Simulation summary

| Crystal | Symmetry | Case | Theory | Remark | Result | measured |
|---|---|---|---|---|---|---|
| NbSbBr | P3m1 | - | vdW-DF-cx | - | electronic density of states near the Fermi level (within about 0.2 eV) 0.693 states/eV per atom; average Fermi velocity 3.513 10⁵ m/s | - |
| NiAs-type ferrous telluride | - | +0.5% uniaxial strain along [0001] | MACE-MPA-0 (machine-learned potential) | - | cell volume per atom 18.5 A^3/atom | unstrained FeTe (P63/mmc): volume = 17.67 Å³/atom (diffraction) |
| ordered PbS₀.₃₇₅Se₀.₆₂₅ | Pm | - | mBJ | doubtful | hole effective mass (harmonic mean over directions) 0.177 m_0 | - |
| HgCd₃S₃Se | P3m1 | - | DFT-LDA | doubtful: the gap is so narrow that the bands may be crossed or inverted | calculated VBM–CBM gap 0.14 eV | - |
| Hf₃ZrTi₂N₆ | P1̄ | - | PET-OMat-S (machine-learned potential) | - | incompressibility 248 GPa | - |
| GaB₂Sb₃ | P3m1 | - | HSE06 hybrid DFT | - | calculated VBM–CBM gap 0.00 eV | - |
| Ga₂AlPAs₂ | I4̄m2 | +1% biaxial strain in the (001) plane | HSE06@PBE | - | calculated Eg (direct) 1.673 eV | - |
| WSe₃ (tungsten triselenide) | P4/nmm | - | GGA-PBE | doubtful | second-order elastic constant C11 72.85 GPa; second-order elastic constant C12 34.67 GPa; second-order elastic constant C13 1.21 GPa; second-order elastic constant C33 2.94 GPa; second-order elastic constant C44 -0.92 GPa | - |